compound & space group & case & method & result & measured \\
\hline
SnV$_{6}$O$_{8}$F$_{6}$ & C2/m & temperature: 300 & Boltzmann equation in PET-OMat, on a structure that the potential relaxed and DFT didn't & average phonon thermal conductivity at 300 K from Boltzmann transport with an ML potential 8.55 W/(m K); BTE-calculated κ$_{latt}$ in the direction of easiest heat flow at 300 K (ML interatomic potential) 17.32 W/(m K); lattice thermal conductivity along the least conductive direction at 300 K (BTE, machine-learned potential) 4.10 W/(m K); κ$_{L}$ anisotropy (max/min) at 300 K from the phonon BTE with an ML potential 4.23; orientation-averaged phonon thermal conductivity at 300 K excluding phonon-isotope scattering (BTE with MLIP force constants) 8.59 W/(m K); phonon ⟨Γ/ω⟩ at 300 K (MLIP, BTE) 1.65 % & - \\
Li$_{2}$Nb$_{4}$O$_{11}$ & R3c & gap: HSE06, wavelength: 589, thickness: 500 & r²SCAN & computed Kane energy at the minimum direct band gap 0.16 eV & - \\
HfGeSi & Cmcm & - & r2SCAN+rVV10 & shear modulus of elasticity 91 GPa; modulus of elasticity in tension 221 GPa & - \\
CrPd2 & Immm & j: 0.2, double counting: fixed, bands: r2scan, kelvin: 600 & r2SCAN+DMFT at 600 K with J = 0.2 eV and a fixed double counting & sensitivity of the electrical resistivity to a factor-of-ten decrease in the assumed scattering rate 83 % & - \\
Cs2SnBr2F2 & Pnma & - & r²SCAN & computed minimum direct band gap 3.93 eV & - \\
B2 LuIr & - & - & r²SCAN & theoretical density 16.43 g/cm^3; energy above the convex hull of competing phases -99 meV per atom; cohesive energy 6.74 eV atom⁻¹; density of states at the Fermi level 0.31 per eV per atom & - \\
Au$_{7}$InGa$_{3}$Rh$_{3}$O$_{14}$ & P$\bar{3}$ & - & r²SCAN & theoretical density 10.45 g/cm^3; energy above the convex hull of competing phases 43 meV per atom; cohesive energy 4.26 eV atom⁻¹ & - \\
ZnAl$_{3}$As$_{3}$S & Pmn2$_{1}$ & start: r²SCAN & G0W0@r2SCAN & minimum direct gap from r²SCAN-based G₀W₀ 2.83 eV; offset of the smallest direct gap above the band gap in G0W0 starting from r2SCAN 0.00 eV & - \\
Li$_{3}$TaTe$_{4}$ & P$\bar{4}$3m & - & r²SCAN & formation energy per atom -0.80 eV atom⁻¹ & - \\
AlBO$_{3}$ & C2/m & - & r²SCAN & net magnetization 0.00 Bohr magnetons per atom & - \\
pyrochlore Lu$_{2}$Sn$_{2}$O$_{7}$ & - & temperature: 300, grain: 20, mass of: Lu, mass: 138.9 & Boltzmann equation in r2SCAN, with Lu's mass set to 138.9 & direction-averaged κ$_{L}$ (20 nm grains, 300 K, r²SCAN phonon BTE, one element's mass changed) 1.47 W/(m K) & - \\
Na2B4O7 & I41cd & - & r²SCAN & maximum longitudinal piezoelectric constant e$_{33}$ 0.40 C m⁻²; largest d$_{33}$ over all crystal orientations 17.5 pC/N; g$_{33}$,max 276.2 mV m/N; highest piezoelectric charge constant in shear 22.3 pC/N; hydrostatic piezoelectric charge coefficient 0.9 pC/N; maximum electromechanical coupling coefficient k_t² 3.7 % & - \\
(SF3)(BF4) & R3m & - & HSE06+D3 & V/N 14.9 Å³/atom & (SF3)(BF4) (Pnma): volume 13.77 Å³/atom (diffraction) \\
HfBeGe & P$\bar{6}$m2 & (10$\bar{1}$1) face & PBEsol & E$_{surf}$ 1.89 J/m² & - \\
GaSbSeS$_{2}$ & Cmc2$_{1}$ & - & r2SCAN, static, by perturbation theory & powder d$_{eff}$ in the static limit 29.72 pm/V; largest zero-frequency second-harmonic coefficient d for co-polarized fields 42.40 pm/V & - \\
CuBe$_{3}$AlO$_{5}$ & P6$_{3}$mc & - & r²SCAN & bulk modulus K 209 GPa & - \\
CsAlS$_{2}$ & C2/c & - & r²SCAN & shear modulus of elasticity 17 GPa; modulus of elasticity in tension 42 GPa & - \\
Cs$_{7}$Ag$_{4}$ & P$\bar{3}$m1 & (01$\bar{1}$4) face & r²SCAN & E$_{surf}$ 0.11 J/m² & - \\
HfZrN$_{2}$ & R$\bar{3}$m & compare: structure & LDA & V$_{LDA}$ 11.37 Å³/atom; LDA formation energy -2.132 eV atom⁻¹ & - \\
(SOF$_{3}$)(BF$_{4}$) & R3m & - & r2SCAN+rVV10 & theoretical density 2.57 g/cm^3; energy above the convex hull of competing phases 89 meV per atom; cohesive energy 4.06 eV atom⁻¹ & - \\
CdZn$_{3}$Se$_{4}$ & P6$_{3}$mc & - & HSE06 & computed band gap 2.19 eV & CdZn3Se4 (alloy, F-43m): band gap 2.46 eV (film, 15 K, photoluminescence) \\
Bi3IrO7 & Cmcm & - & r²SCAN & V/N 14.0 Å³/atom & - \\
hollandite TiO$_{2}$ & I4/m & - & r²SCAN & bulk modulus K 110 GPa & TiO2 (tetragonal): bulk modulus 206 GPa (polycrystal, 293 K) \\
KHf2Zr4As3Te6 & Cm & - & r²SCAN & intraband plasma frequency for a-axis polarisation 3.81 eV; b-axis plasma frequency 3.75 eV; c-axis plasma frequency 0.73 eV; ratio of the second-smallest to the smallest plasma frequency 12.5 & - \\
ZnTe & P6$_{4}$22 & - & r2SCAN+rVV10 & formation energy per atom -0.39 eV atom⁻¹ & ZnTe (F-43m): formation enthalpy -28.5 kcal/mol (298 K) \\
YAlS3 & Pnma & - & Meep, on r2SCAN+rVV10 with the gap of HSE06 & metalens zone efficiency at 532 nm 72 % & - \\
FeCo$_{4}$Ga & C2/m & - & r²SCAN & theoretical density 8.71 g/cm^3; energy above the convex hull of competing phases 55 meV per atom; cohesive energy 4.52 eV atom⁻¹; density of states at the Fermi level 0.68 per eV per atom & - \\
ZnIn2SnAs4 & I-4 & - & r2SCAN+rVV10 & net magnetization 0.00 Bohr magnetons per atom & - \\
LiMgGa & Pnma & - & r²SCAN & formation energy per atom -0.23 eV atom⁻¹ & - \\
Ca6FeN5 & C2 & - & Boltzmann equation in r2SCAN & wave-like tunneling fraction of the lattice thermal conductivity at 300 K calculated with r2SCAN 23 %; mean phonon Γ/ω (r2SCAN, 300 K) 5.0 % & - \\
InAsS & Pnma & - & HSE06 & computed band gap 1.37 eV & - \\
Ag$_{2}$Mg$_{2}$Fe(AsO$_{4}$)$_{3}$ & C2/c & - & r2SCAN+U & site magnetic moment (max.) 4.03 Bohr magnetons; saturation magnetisation μ_0M_s 0.00 T; energy advantage of parallel spin alignment over the best alternative arrangement -8 meV per magnetic atom & - \\